Al₃NPAs in Imm2 by PBEsol → volume 17.0 Å3/atom
ordered Cd₀.₇₅Hg₀.₂₅Se in R3̄m by r2SCAN → volume 23.2 Å3/atom
MoW₂Si₆ in C222, -1% uniaxial strain along [001] by PBEsol → volume 13.3 Å3/atom
MoTa in I4₁/amd by r2SCAN → volume 16.7 Å3/atom
HgAg₂Si in F4̄3m by PBEsol → volume 17.8 Å3/atom
InAuSe₂ in I4/mcm by CHGNet 0.3.0 (machine-learned potential) → volume 24.1 Å3/atom
silicon carbide (SiC) in P3m1 by MACE-MPA-0 (machine-learned potential) (remark: doubtful: it relaxed to a cell whose proportions differ from the given one's by over 8%) → volume 10.7 Å3/atom [measured: SiC (R3m): volume 10.33 Å³/atom (diffraction)]
ordered Ge₀.₅Si₀.₅O₂ in P6₃mc by PBEsol → volume 19.3 Å3/atom
TiCaSrO₄ in I4mm, -2% biaxial strain in the (001) plane by PBE → volume 13.0 Å3/atom
HfZr2TiSi4 in Pmm2, at 3 GPa by PBEsol → volume 16.4 Å3/atom
WHfO₄ in P4/mmm by LAK → volume 10.5 Å3/atom
Bi₂ZnCa₂ in Ibam by PBE+D3 → volume 30.1 Å3/atom
Ba2VOsO6 in P-3m1 by PBE+U → volume 13.7 Å3/atom
AgZr2 in I4/mmm by PET-OMAD-S (machine-learned potential) → volume 20.5 Å3/atom [measured: volume 21.08 Å³/atom (diffraction)]
Ga7N3As3Sb in R3m by MACE-MPA-0 (machine-learned potential) → volume 18.7 Å3/atom
FePt₂CuO₄ in C2/m by PET-OMat-S (machine-learned potential) (remark: doubtful: it relaxed to a cell whose proportions differ from the given one's by over 8%) → volume 11.6 Å3/atom
Ti₂LaKO₆ in Pmm2 by MACE-MPA-0 (machine-learned potential) → volume 12.3 Å3/atom
lead diselenite (PbSe₂O₅) in P2₁/c by PBEsol → volume 15.4 Å3/atom [measured: volume 15.58 Å³/atom (295 K, diffraction)]
In₂Sr in P6₃/mmc, +2% uniaxial strain along [1-100] by PBE → volume 30.9 Å3/atom
TiNbSr₂O₆ in I4/m by PBEsol → volume 12.4 Å3/atom
TaSc in P4/mmm by MACE-MPA-0 (machine-learned potential) → volume 20.2 Å3/atom
Zr₂Si₄C₃Ge₃ in P3m1 by PBEsol → volume 17.4 Å3/atom
NaCuH2O2 in Pm by SevenNet-l3i5 (machine-learned potential) → volume 10.4 Å3/atom
SnGe in F-43m by PBE → volume 30.2 Å3/atom
Ti3NiSi4 in Pm by PET-MAD-S 1.6 (machine-learned potential) → volume 14.1 Å3/atom
Ga₄Mo in Immm by PET-OMat-S (machine-learned potential) → volume 17.6 Å3/atom
MgGeSn2N4 in C2 by PBE → volume 15.2 Å3/atom
NiClI in R3m, at 4 GPa by PET-OMat-S+D3(BJ) (machine-learned potential) → volume 21.0 Å3/atom
NbW2C2N in P3m1 by PET-OMat-S (machine-learned potential) → volume 10.8 Å3/atom
Ga₄C in R3̄m by MACE-MPA-0 (machine-learned potential) → volume 19.4 Å3/atom
ordered SrZr₀.₅Ti₀.₅O₃ in I4/m by PBE+U → volume 13.2 Å3/atom
Ta₂CN in Imm2, Imm2 order with 75% unlike pairs by PBEsol → volume 10.9 Å3/atom